Simulation summary

According to SevenNet-0 (machine-learned potential), HfZn2Se4 in I-42m, No. 121 has an elastic constant C44 of 16.38 GPa, a Poisson's ratio (Hill average) of 0.303, a longitudinal speed of sound in a polycrystal of 2.876 km/s, a transverse speed of sound in a polycrystal of 1.529 km/s and an elastic Debye temperature of 169.3 K.
At the SevenNet-0 (machine-learned potential) level, BeCd7S6Se2 in P3m1, No. 156 shows an elastic constant C44 of 7.97 GPa, a Poisson's ratio (Hill average) of 0.402, a longitudinal speed of sound in a polycrystal of 3.815 km/s, a transverse speed of sound in a polycrystal of 1.547 km/s and an elastic Debye temperature of 177.1 K.
According to MACE-MPA-0 (machine-learned potential), Cu2Co7Y3 in R-3m, No. 166 has an elastic constant C44 of 34.39 GPa, a Poisson's ratio (Hill average) of 0.359, a longitudinal speed of sound in a polycrystal of 4.704 km/s, a transverse speed of sound in a polycrystal of 2.207 km/s and an elastic Debye temperature of 300.8 K.
According to PBEsol, Pd3V in P63/mmc, No. 194 has an elastic constant C44 of 51.46 GPa, a Poisson's ratio (Hill average) of 0.341, a longitudinal speed of sound in a polycrystal of 5.385 km/s, a transverse speed of sound in a polycrystal of 2.644 km/s and an elastic Debye temperature of 366.1 K. As measured, Pd3V (I4/mmm) has a longitudinal speed of sound of 5.14 km/s (by ultrasonic measurement, on a polycrystal) and a transverse speed of sound of 2.664 km/s (polycrystal, ultrasonic).
At the MACE-MPA-0 (machine-learned potential) level, In4AlN4As in R3m shows an elastic constant C44 of 21.08 GPa, a Poisson's ratio (Hill average) of 0.373, a Vickers hardness (empirical estimate) of 4.011 GPa, a longitudinal speed of sound in a polycrystal of 4.650 km/s, a transverse speed of sound in a polycrystal of 2.091 km/s and an elastic Debye temperature of 273.8 K.
At the SevenNet-l3i5 (machine-learned potential) level, La3SeO3 in R-3, No. 148 shows an elastic constant C44 of 36.63 GPa, a Poisson's ratio (Hill average) of 0.299, a longitudinal speed of sound in a polycrystal of 4.665 km/s, a transverse speed of sound in a polycrystal of 2.499 km/s and an elastic Debye temperature of 293.7 K.
At the PET-OMat-S (machine-learned potential) level, Co4SrBaO8 in P-31m, No. 162 (remark: not the ground state) shows an elastic constant C44 of 28.26 GPa and a Poisson's ratio (Hill average) of 0.407.
According to SevenNet-0 (machine-learned potential), Hf3TiPd12 in P-3m1 has an elastic constant C44 of 30.17 GPa, a Poisson's ratio (Hill average) of 0.393, a longitudinal speed of sound in a polycrystal of 4.321 km/s, a transverse speed of sound in a polycrystal of 1.818 km/s and an elastic Debye temperature of 243.0 K.
At the MACE-MPA-0 (machine-learned potential) level, Pb2LaTaO6 in R-3 shows an elastic constant C44 of 41.29 GPa, a Poisson's ratio (Hill average) of 0.345, a longitudinal speed of sound in a polycrystal of 4.075 km/s, a transverse speed of sound in a polycrystal of 1.982 km/s and an elastic Debye temperature of 263.2 K.
At the r2SCAN level, CsGeO6Cl in P312, No. 149 shows an elastic constant C44 of 13.81 GPa, a Poisson's ratio (Hill average) of 0.299, a longitudinal speed of sound in a polycrystal of 5.193 km/s, a transverse speed of sound in a polycrystal of 2.781 km/s and an elastic Debye temperature of 376.9 K.
According to MACE-MPA-0 (machine-learned potential), InFe2Si in P4/mmm, No. 123 (on the lattice of Fe2AlSi) has an elastic constant C44 of 189.3 GPa, a Poisson's ratio (Hill average) of 0.320, a longitudinal speed of sound in a polycrystal of 7.625 km/s, a transverse speed of sound in a polycrystal of 3.921 km/s and an elastic Debye temperature of 590.5 K.
According to MACE-MPA-0 (machine-learned potential), Zn3Pt4Ag in I4/mmm, No. 139 has an elastic constant C44 of 64.41 GPa, a Poisson's ratio (Hill average) of 0.340, a longitudinal speed of sound in a polycrystal of 3.976 km/s, a transverse speed of sound in a polycrystal of 1.957 km/s and an elastic Debye temperature of 264.5 K.
At the r2SCAN level, Ag5Pt3 in R-3m, No. 166 shows an elastic constant C44 of 33.10 GPa, a Poisson's ratio (Hill average) of 0.368, a longitudinal speed of sound in a polycrystal of 3.932 km/s, a transverse speed of sound in a polycrystal of 1.796 km/s and an elastic Debye temperature of 237.5 K.
According to PET-OMat-S (machine-learned potential), Zn4CsSb2As in P4/mmm, No. 123 has an elastic constant C44 of 11.09 GPa, a Poisson's ratio (Hill average) of 0.296, a longitudinal speed of sound in a polycrystal of 2.732 km/s, a transverse speed of sound in a polycrystal of 1.470 km/s and an elastic Debye temperature of 161.7 K.
According to MACE-MPA-0 (machine-learned potential), ZnCaOTe in P63mc, No. 186 has an elastic constant C44 of 17.39 GPa, a Poisson's ratio (Hill average) of 0.301, a longitudinal speed of sound in a polycrystal of 4.069 km/s, a transverse speed of sound in a polycrystal of 2.172 km/s and an elastic Debye temperature of 258.3 K.
At the CHGNet 0.3.0 (machine-learned potential) level, Gd2C in R-3m shows an elastic constant C44 of 2.51 GPa, a Poisson's ratio (Hill average) of 0.368, a longitudinal speed of sound in a polycrystal of 2.467 km/s, a transverse speed of sound in a polycrystal of 1.127 km/s and an elastic Debye temperature of 130.2 K.